First-principles data

Crystal & Space group & System & experiment & Method & Remark & Result \\
\hline
AuGaAl & R-3m & substitutional Cu on the Au site (CuAu), 1/8 substitution & - & PBEsol & - & lattice parameter a 4.245 Å; cell length c 20.80 Å; doped-site bond distance d_avg, averaged over the 8 nearest neighbours 2.512 Å; per-atom volume change ΔV/V_0 -1.722 % \\
Ti2NbTa2C5 & R3m & W substituting for Ti (site 1 of 2), 16.7% W & - & PBEsol & - & lattice parameter a 3.108 Å; cell length c 37.94 Å; doped-site bond distance d_avg, averaged over the 6 nearest neighbours 2.180 Å; per-atom volume change ΔV/V_0 0.041 % \\
ordered Mg0.75Zn0.25O & Pm-3m & substitutional In on the Zn site (InZn), 1/4 substitution & - & PBE & - & lattice parameter a 4.334 Å; doped-site bond distance d_avg, averaged over the 6 nearest neighbours 2.219 Å; per-atom volume change ΔV/V_0 4.346 % \\
CsI3 & Pnma & - & a = 11.09, b = 6.86, c = 9.98 Å (diffraction, on the paper's own axes), density = 4.47 g/cm³ (orthorhombic, 298 K) & PBEsol & - & lattice parameter a 10.83 Å; b lattice parameter 6.797 Å; cell length c 10.10 Å; volumetric mass density 4.585 g/cm3; ⟨d_NN⟩ 3.129 Å; min. internuclear distance 2.882 Å \\
Li2AgSb & Cmcm & - & - & PBE & - & lattice parameter a 8.091 Å; b lattice parameter 7.385 Å; cell length c 5.545 Å; volumetric mass density 4.882 g/cm3; ⟨d_NN⟩ 2.786 Å; min. internuclear distance 2.736 Å \\
TiSi4C5 & R3m & - & - & PBE & - & lattice parameter a 3.140 Å; cell length c 38.76 Å \\
HfPd2 & I4/mmm & biaxially strained by +2.4% in the (001) plane & unstrained HfPd2 (MoSi2 type, I4/mmm): a = 3.399, c = 8.658 Å & PBE & - & lattice parameter a 3.510 Å; cell length c 8.575 Å \\
InGa3Al2N6 & P3m1 & - & - & PBE & - & lattice parameter a 3.242 Å; cell length c 15.90 Å \\
ordered Al0.5Ga0.5P & P-4m2 & - & - & PBEsol & - & lattice parameter a 3.858 Å; cell length c 5.453 Å \\
WNb3 & Pmmm & Ta substituting for Nb (site 1 of 3), under -0.8% of biaxial strain in the (100) plane ({110} on the underlying cubic axes), 4.17% Ta & - & PBEsol & - & lattice parameter a 3.211 Å; b lattice parameter 4.538 Å; cell length c 4.624 Å; doped-site bond distance d_avg, averaged over the 8 nearest neighbours 2.803 Å; per-atom volume change ΔV/V_0 -0.052 % \\
MoReS2Te2 & Imm2 & substitutional Cl on the S site (ClS) (next to 2 Mo and 1 Re), 1/8 substitution & - & r²SCAN & - & lattice parameter a 7.085 Å; b lattice parameter 7.329 Å; cell length c 10.23 Å; doped-site bond distance d_avg, averaged over the 3 nearest neighbours 2.398 Å; per-atom volume change ΔV/V_0 -0.264 % \\
Ga4P3As & Pmm2 & Sn substituting for Ga (next to 4 P), 12.5% Sn & - & LDA & - & lattice parameter a 3.933 Å; b lattice parameter 7.799 Å; cell length c 5.485 Å; doped-site bond distance d_avg, averaged over the 4 nearest neighbours 2.536 Å; per-atom volume change ΔV/V_0 4.072 % \\
Cs2NaAlCl6 & Fm-3m & - & - & PBEsol & - & lattice parameter a 10.20 Å \\
Li2PbHfSe4 & Pmm2 & - & - & PBEsol & - & lattice parameter a 3.889 Å; b lattice parameter 5.412 Å; cell length c 8.700 Å \\
TaTiC2 & P4/mmm & - & - & PBE & - & lattice parameter a 3.123 Å; cell length c 4.408 Å; volumetric mass density 9.767 g/cm3; ⟨d_NN⟩ 2.204 Å; min. internuclear distance 2.204 Å \\
NaSc3HgSb4 & P-43m & - & - & PBE & - & lattice parameter a 6.737 Å; volumetric mass density 4.591 g/cm3; ⟨d_NN⟩ 2.913 Å; mean separation ⟨d⟩ between antimony and its 5 closest neighbors 2.920 Å \\
InAlN2 & I-42d & - & - & PBEsol & - & lattice parameter a 4.700 Å; cell length c 9.207 Å \\
chalcopyrite CuInSe2 & - & - & a = 5.79, c = 11.62 Å (chalcopyrite) & PBEsol & - & lattice parameter a 5.773 Å; cell length c 11.58 Å \\
BiSb3Te6 & Cm & - & - & PBE+D3(BJ) & - & lattice parameter a 7.451 Å; b lattice parameter 4.302 Å; cell length c 20.11 Å \\
ordered Hf0.5Zr0.5SiO4 & I-4m2 & substitutional Nb on the Hf site (NbHf), 1/4 substitution & - & PBE & - & lattice parameter a 6.666 Å; cell length c 6.002 Å; doped-site bond distance d_avg, averaged over the 8 nearest neighbours 2.188 Å; per-atom volume change ΔV/V_0 -0.159 % \\
Ca2P & R-3m & substitutional O on the P site (OP), biaxial ε_∥ = -1% on (0001), 25% O & - & PBE & - & lattice parameter a 4.122 Å; cell length c 19.50 Å; doped-site bond distance d_avg, averaged over the 6 nearest neighbours 2.586 Å; per-atom volume change ΔV/V_0 -5.231 % \\
MnFe & P4/mmm & - & - & PBEsol & doubtful & lattice parameter a 2.434 Å; cell length c 3.444 Å; volumetric mass density 9.017 g/cm3; ⟨d_NN⟩ 2.434 Å; min. internuclear distance 2.434 Å \\
rhombohedral KNbO3 & R3m & substitutional W on the Nb site (WNb), 1/7 substitution & - & r²SCAN & - & lattice parameter a 5.643 Å; cell length c 6.912 Å; doped-site bond distance d_avg, averaged over the 3 nearest neighbours 1.945 Å; per-atom volume change ΔV/V_0 -2.334 % \\
Ga7AsSb6 & Cm & - & - & r²SCAN & - & lattice parameter a 7.439 Å; b lattice parameter 4.295 Å; cell length c 24.65 Å \\
ordered SnMoS3.5Se0.5 & P3m1 & substitutional Re on the Mo site (ReMo) (site 1 of 2), dopant: Re, 16.7% & - & PBE+D3(BJ) & - & lattice parameter a 3.375 Å; cell length c 24.05 Å; doped-site bond distance d_avg, averaged over the 6 nearest neighbours 2.421 Å; per-atom volume change ΔV/V_0 0.086 % \\
MnNiCl4 & - & two-dimensional structure & - & PBEsol & - & lattice parameter a 3.512 Å; b lattice parameter 6.090 Å; z_max − z_min of the atomic positions 2.740 Å \\
ordered In0.5Ga0.25Al0.25P0.75Sb0.25 & Pmm2 & - & - & r²SCAN & - & lattice parameter a 4.142 Å; b lattice parameter 4.110 Å; cell length c 11.72 Å; volumetric mass density 4.503 g/cm3; ⟨d_NN⟩ 2.475 Å; mean separation ⟨d⟩ between gallium and its 4 closest neighbors 2.514 Å \\
Al3As2Sb & Imm2 & - & - & PBEsol & - & lattice parameter a 4.134 Å; b lattice parameter 12.39 Å; cell length c 5.835 Å \\
2H-MoS2 & P63/mmc & Bi substituting for Mo, under +1% of biaxial strain in the (0001) plane, 1 in 8 & - & PBE+D3(BJ) & - & lattice parameter a 3.179 Å; cell length c 12.02 Å; doped-site bond distance d_avg, averaged over the 6 nearest neighbours 2.608 Å; per-atom volume change ΔV/V_0 -0.123 % \\
Cs3CuO & P63/mmc & substitutional Cl on the O site (ClO), 1/6 substitution & - & PBEsol & - & lattice parameter a 7.826 Å; cell length c 7.238 Å; doped-site bond distance d_avg, averaged over the 6 nearest neighbours 3.260 Å; per-atom volume change ΔV/V_0 5.427 % \\
AuAlS2 & P63/mmc & - & - & PBE & - & lattice parameter a 3.576 Å; cell length c 14.33 Å \\
Sc2VN3 & P-3m1 & - & - & LDA & - & lattice parameter a 3.029 Å; cell length c 7.432 Å \\